Calculated properties

formula, space group, case, theory, result, lab value
ZnCdSeTe, "Cc, no. 9", -, PBEsol, "lattice parameter along the a axis 8.611 Å; unit-cell parameter b 8.612 Å; c-axis lattice parameter 7.358 Å; mass per unit volume 5.723 g/cm^3; average nearest-neighbor distance 2.546 Å; ∠(a, c) of the conventional cell 125.2 degrees", -
Sn2FeBa3O9, "P-3m1, no. 164", uniaxial strain ∥ [11-20]: +1.6%, r2SCAN, lattice parameter along the a axis 5.762 Å; c-axis lattice parameter 7.048 Å; mass per unit volume 6.887 g/cm^3; average nearest-neighbor distance 2.175 Å; minimum first-shell coordination distance d_min of Fe 1.932 Å; d_max from Fe to its first coordination shell 2.006 Å, -
NiCoFe2Mn, "Fmm2, no. 42", uniaxial strain ∥ [010]: -1%, PBEsol, lattice parameter along the a axis 2.870 Å; unit-cell parameter b 3.825 Å; c-axis lattice parameter 19.41 Å; mass per unit volume 8.862 g/cm^3; average nearest-neighbor distance 2.391 Å; minimum first-shell coordination distance d_min of Fe 2.391 Å, -
In7Pd3, "Im-3m, no. 229", -, r2SCAN, lattice parameter along the a axis 9.515 Å; mass per unit volume 8.659 g/cm^3; average nearest-neighbor distance 2.793 Å; minimum first-shell coordination distance d_min of Pd 2.783 Å; d_max from Pd to its first coordination shell 2.889 Å, "a = 9.428 Å (Ru3Sn7 type, grown from In flux, powder XRD)"
MoTa2S4Se2, "P-6m2, no. 187", +1.5% isotropic strain within the (0001) plane, r2SCAN+rVV10, lattice parameter along the a axis 3.371 Å; c-axis lattice parameter 19.23 Å; mass per unit volume 6.529 g/cm^3; average nearest-neighbor distance 2.502 Å; minimum first-shell coordination distance d_min of S 2.479 Å; d_max from S to its first coordination shell 2.484 Å, -
ordered Hf0.5Zr0.5N, "C2/m, no. 12", +0.5% isotropic strain within the (001) plane, r2SCAN, lattice parameter along the a axis 14.09 Å; unit-cell parameter b 3.228 Å; c-axis lattice parameter 6.430 Å; mass per unit volume 10.42 g/cm^3; average nearest-neighbor distance 2.247 Å; minimum first-shell coordination distance d_min of N 2.221 Å, -
Al6Ru2Mo, "Fmmm, no. 69", -1% isotropic strain within the (001) plane, r2SCAN, lattice parameter along the a axis 4.439 Å; unit-cell parameter b 8.371 Å; c-axis lattice parameter 13.60 Å; mass per unit volume 6.047 g/cm^3; average nearest-neighbor distance 2.576 Å; minimum first-shell coordination distance d_min of Mo 2.594 Å, -
hexagonal LiO, "P6_3/mmc, no. 194", -, PBEsol, lattice parameter along the a axis 3.124 Å; c-axis lattice parameter 7.571 Å; mass per unit volume 2.382 g/cm^3; average nearest-neighbor distance 1.787 Å, "a = 3.164, c = 7.724 Å (diffraction), density = 2.297 g/cm³"